* Sr₃TeSe₂ in P3̄m1: r2SCAN+rVV10 bulk modulus divided by modulus of rigidity 1.53, vl 4.14 km/s, transverse elastic wave velocity vt 2.45 km/s, average acoustic velocity 2.71 km/s, Debye temperature TD 253 K, glass limit of κ_lat 0.49 W m-1 K-1
* C₈H₉BrN₂O in P2₁: r2SCAN+rVV10 EFG Vzz (O) -14.6 ×10²¹ V/m², quadrupole asymmetry parameter for oxygen 0.40, magnitude of the O quadrupole coupling constant 9.03 MHz, highest pure quadrupole resonance frequency of oxygen 2.63 MHz, EFG Vzz (Br) 72.4 ×10²¹ V/m², quadrupole asymmetry parameter for bromine 0.08
* VO₅Se in C2/c: r2SCAN shifted to the HSE06 gap theoretical onset energy in excess of the band gap Eg 0.24 eV, photon energy at which the direct absorption coefficient reaches 10 μm⁻¹ 4.34 eV, linear absorption coefficient (direct transitions, 589 nm) 0.00 per μm, η_max of an ideal 0.5 μm thick solar cell (direct transitions only) 5.2 %
* CuCrGeS4 in Imma: r2SCAN band gap pressure coefficient 5.6 meV/GPa, theoretical ∂Eg/∂(ln V) -0.53 eV, theoretical dE_g^dir/d ln V -0.53 eV, logarithmic volume derivative of the magnetic moment 0.45, bulk modulus of elasticity 95.3 GPa
* InCa₂SbO₆ in C2/m: r2SCAN+SOC r2SCAN band gap with spin-orbit coupling 2.94 eV [experiment: InCa2SbO6 (P21/c): band gap = 4.5 eV (powder, diffuse reflectance)]
* Ni₆Y₂SiB in R3̄m: r2SCAN reflectivity for light of wavelength 450 nm 49 %, reflectivity for light of wavelength 550 nm 52 %, reflectivity for light of wavelength 633 nm 60 %, reflectivity for light of wavelength 650 nm 61 %
* TiWB2 in Amm2: r2SCAN elastic stiffness constant C44 244 GPa, elastic stiffness constant C55 228 GPa, elastic stiffness constant C66 281 GPa
* GaY₃C in Imma: r2SCAN minimum yttrium–carbon bond distance d_min 2.44 Å, minimum yttrium–gallium bond distance d_min 3.07 Å
* BiCm3Ru4O14 in C2: r2SCAN total magnetization 0.00 μB per formula unit
* Sc₄BS₃ in Cmmm: r2SCAN avg. Bader charge (Sc) 1.67 e, avg. Bader charge (B) -2.21 e, avg. Bader charge (S) -1.49 e
* ordered Ba₀.₈Sr₀.₂FeO₃ in P4/mmm: r2SCAN+U product of resistivity and electron mean free path along the least favourable axis 56.9 ×10⁻¹⁶ Ω m², transport spin polarization Pt 100 %
* BaFe2O4 in P6322: r2SCAN+U shifted to the HSE06 gap photon energy at which the direct absorption coefficient reaches 1 μm⁻¹ 4.81 eV, theoretical onset energy in excess of the band gap Eg 0.21 eV, photon energy at which the direct absorption coefficient reaches 10 μm⁻¹ 4.81 eV, linear absorption coefficient (direct transitions, 589 nm) 0.00 per μm, η_max of an ideal 0.5 μm thick solar cell (direct transitions only) 0.0 %